When a (101̄0)-oriented slab of CaGa₂ (about 8 Å thick, with tin in place of the outermost gallium) is calculated with DFT (LDA), the calculated Eg is 0.00 eV.
When the (0 0 1) facet of Co₂Pd (Immm) (t_film = 15.8 Å) is calculated with DFT-PBEsol, the calculated Eg is 0.00 eV.
When a (110) film of K2SiF6 (about 12 Å thick) is calculated with DFT-PBE, the calculated Eg is 6.69 eV.
When Cd₂ZnS₃ (I4̄m2) is calculated with HSEsol, the calculated Eg is 2.20 eV.
We ran r²SCAN+rVV10 on a 2D form of As₂O₃ (diarsenic trioxide) (Fdd2) (2 monolayers) and found that its calculated Eg is 4.16 eV. As measured, bulk As2O3 (phase not stated) has a band gap of 4.0 eV.
We ran DFT-PBEsol on TiSnSi₂O₈ (P3m1) and found that its calculated Eg is 3.41 eV.
We ran DFT (LDA) on a sheet of 3R-WS2 (R3m) (2 layers) and found that its calculated Eg is 1.31 eV. As measured, WS2 (R3m) has a band gap of 2.38 eV (nanostructure, 1 layer, 295 K, scanning tunnelling spectroscopy).
When Cd3Zn5S8 (Pm) is calculated with PBE+D3(BJ), the calculated Eg is 1.85 eV.